Simulation summary

PET-OMat-S (machine-learned potential) predicts that Ti4NbCo5 (P4/mmm) (remark: without LO-TO splitting) has a top zone-centre optical mode of 303 cm-1.
hybrid DFT (HSE06) predicts that RuPd7 (Fm-3m) has an electronic DOS in a window of about ±0.4 eV centered on the Fermi energy of 1.105 states/eV per atom.
DFT (LDA) predicts that In2Y6CO (No. 225) has an electronic DOS in a window of about ±0.4 eV centered on the Fermi energy of 0.401 states/eV per atom.
hybrid DFT (HSE06) predicts that V_Te^{0} in Ga2Se2Te (No. 9) (cell size N_atoms = 40) has a calculated largest Eg near the Fermi energy of 1.682 eV and a calculated energy gap between occupied and unoccupied states of 1.682 eV.
hybrid DFT (HSE06) predicts that a neutral Ta vacancy (site 2 of 3) in Ta3Mo (I4/mmm) (32-atom cell, Mo-rich) (remark: doubtful: it includes the strain energy of another functional's geometry) has an E_form of 4.08 eV.
HISS gives Ga3AlN3P (R3m) a calculated largest Eg near the Fermi energy of 1.470 eV and a calculated energy gap between occupied and unoccupied states of 1.470 eV.
DFT (r2SCAN) predicts that BaO8Cl2 (No. 70) has a cell parameter a of 7.278 Å, a unit-cell edge length b of 11.70 Å and a c-axis length of 14.40 Å. As measured, it has a = 7.286, b = 11.688, c = 14.304 Å (298 K, diffraction, on the paper's own axes).
DFT (r2SCAN) predicts that the (10-10) surface of LaNi2Ga (P63/mmc) (3.6 Å film) has a vacuum work function of 3.03 eV.